Computed values

LDA gives an atomically thin sheet of monoclinic NbMoS₄ (space group C2/m) (2 layers) a work function Φ of 6.29 eV.

PBEsol predicts that monoclinic La₈O₄SeS₇ (space group Pm) has a volumetric mass density of 5.513 g/cc, a mean NN distance of 2.562 angstrom, a lattice parameter a of 7.077 angstrom, a b of 4.079 angstrom, a unit-cell edge length c of 15.43 angstrom and a cell angle beta (conventional cell) of 90.31 degrees.

PBEsol gives monoclinic Ge₂Si (space group C2/m) (under +0.5% of biaxial strain in the (001) plane ({311} on the underlying cubic axes)) a lattice parameter a of 13.14 angstrom, a b of 3.986 angstrom and a unit-cell edge length c of 5.576 angstrom.

PBEsol predicts that the point defect Hᵢ× in monoclinic ordered TiSi₀.₈₇₅Ge₀.₁₂₅ (space group C2/m) (32-atom cell, from the pure elements) has a formation enthalpy of 0.50 eV.

LDA gives the (110) face-centered cubic Pt surface (4.2 Å film) a work function Φ of 5.73 eV. Measurements on it find a work function of 5.35 eV (fcc, (110) face).

SCAN gives the (111) vacancy-ordered double perovskite Cs₂TeI₆ surface (20.1 Å film) a computed direct band gap of 1.663 eV.

PBE predicts that the (100) tetragonal Sr₂MgWO₆ surface (5.6 Å film) has an ionisation energy of 4.85 eV.

PBE+rVV10L predicts that alpha-Ti has a N(E) within ~0.4 eV of E_F of 1.263 states/eV per atom.